Formula & Space group & System & Method & Result & experiment \\
\hline
Ni9Se6S2 & Fm-3m & - & DFT-PBE & net magnetic moment μ 0.0 μB/atom & - \\
Ca2CdTeO6 & P21/c & - & hybrid DFT (HSE06) & calculated Eg 3.8 eV & band gap = 3.9 eV (powder, diffuse reflectance) \\
Al₂BeO₄ & Fd3̄m, #227 & - & PBE0 & volume per atom 8 Å3/atom & Al2BeO4 (Pnma): volume = 8.14 Å³/atom (diffraction) \\
Ti₃Al₂Na₂O₉ & P3̄m1, #164 & - & hybrid DFT (HSE06) & calculated Eg 0.9 eV & - \\
WCd₂MgO₆ & R3, #146 & - & HSEsol & calculated minimum direct band gap 4.51 eV; density 7.41 g/cm³; energy relative to the most stable decomposition products 18 meV atom⁻¹ & - \\
SrHBr & P4/nmm, #129 & - & HSE06+D3 & calculated minimum direct band gap 4.68 eV; density 4.53 g/cm³; energy relative to the most stable decomposition products -54 meV atom⁻¹ & density = 4.24 g/cm³ (PbFCl type) \\
Bi₄HgCaBa₄ & I222, #23 & - & DFT-PBEsol & calculated Eg 0.3 eV & - \\
Mn3WO6 & R-3 & - & r2SCAN+U & net magnetic moment μ 0.0 μB/atom & - \\
HfTlCsO₃ & P4/nmm, #129 & - & hybrid DFT (HSE06) & formation energy per atom -2.3 eV/atom & - \\
WVN₂ & Pbcm, #57 & - & DFT (r2SCAN) & density 11.11 g/cm³; energy relative to the most stable decomposition products 120 meV atom⁻¹; cohesive energy Ec 6.35 eV/atom & - \\
Au₂CsSb & P4/nmm, #129 & - & r2SCAN+rVV10 & formation energy per atom -0.3 eV/atom & - \\
LaMo4CN4 & P4/mmm & no spin & DFT (r2SCAN) & density 7.82 g/cm³; cohesive energy Ec 5.89 eV/atom; total DOS at the Fermi energy 0.29 per eV per atom & - \\
W₂La₂Sr₃O₁₂ & R3̄, #148 & - & hybrid DFT (HSE06) & calculated minimum direct band gap 4.78 eV & - \\
TiReP & Pnma & no spin & DFT (r2SCAN) & density 10.35 g/cm³; cohesive energy Ec 6.03 eV/atom; total DOS at the Fermi energy 0.467 per eV per atom & - \\
KBa2InTe4 & I-42m & - & DFT-PBE & calculated Eg 1.6 eV & - \\
PtNiV & Imm2, #44 & - & DFT (r2SCAN) & rigidity modulus 104.3 GPa; elastic modulus (E) 275 GPa & - \\
Co5NiPt2 & P4/mmm & - & DFT (r2SCAN) & calculated Eg 0.0 eV & - \\
As₃O₃Br₃ & P3̄1m, #162 & - & a learned potential & energy of the lowest competing structure from a structure search relative to this crystal (both relaxed with an MLIP only) -72 meV atom⁻¹ & - \\
Cs₂O & Pnnm, #58 & - & DFT-PBE & volume per atom 36 Å3/atom & Cs2O (R-3m): volume = 33.10 Å³/atom (diffraction) \\
SrCrO4 & I41/a & - & DFT (r2SCAN) & density 4.08 g/cm³; energy relative to the most stable decomposition products 14 meV atom⁻¹; cohesive energy Ec 5.31 eV/atom & SrCrO4 (monoclinic, P21/c): density = 3.895 g/cm³ (288 K) \\
Au₂SrGe₂ & I4/mmm, #139 & - & DFT (r2SCAN) & density 9.39 g/cm³; energy relative to the most stable decomposition products 67 meV atom⁻¹; cohesive energy Ec 3.73 eV/atom; total DOS at the Fermi energy 0.44 per eV per atom & density = 9.89 g/cm³ (ThCr2Si2 type, X-ray density, X-ray diffraction) \\
L21 InHfPd₂ & - & - & DFT (r2SCAN) & rigidity modulus 38 GPa; elastic modulus (E) 107 GPa & - \\
Ni₄MnP & P3m1, #156 & - & DFT (r2SCAN) & maximum local magnetic moment 3.84 μ_B; volume magnetization μ0M 1.08 T; magnitude of the spin polarization at the Fermi level 7 %; lowest energy among non-FM spin configurations, referenced to FM 13 meV per magnetic atom & - \\
AlFeLa₂O₆ & Cmmm, #65 & - & r2SCAN+U & net magnetic moment μ 0.0 μB/atom & - \\
Z-phase NbCrN & - & spin-paired calculation & DFT (r2SCAN) & compression modulus 299 GPa & - \\
CeMgSi2Te6 & R3 & - & DFT (r2SCAN) & density 4.86 g/cm³; cohesive energy Ec 3.52 eV/atom & - \\
Cu2Si2PN5 & Cmc21 & - & DFT (r2SCAN) & volume per atom 10 Å3/atom & - \\
Cd₂PdSr & Cmcm, #63 & - & DFT (r2SCAN) & compression modulus 49 GPa & - \\
SnIrZrLi & F4̄3m, #216 & temperature: 300, doping: 20 & scattering in proportion to the density of states in r2SCAN & n-type Seebeck coefficient S (n = 10²⁰ cm⁻³, T = 300 K, scattering rate ∝ DOS) -152 μV K⁻¹; Seebeck coefficient at 300 K and a hole concentration of 10²⁰ cm⁻³ (scattering rate proportional to the DOS) 200 μV K⁻¹ & - \\
SnMgSrS₄ & Ama2, #40 & - & r2SCAN+rVV10 & net magnetic moment μ 0.0 μB/atom & - \\
AlLuSe₃ & Pnma, #62 & - & hybrid DFT (HSE06) & calculated Eg 2.8 eV & - \\
CuTiGe & I4/mmm, #139 & - & r2SCAN+rVV10 & net magnetic moment μ 0.0 μB/atom & - \\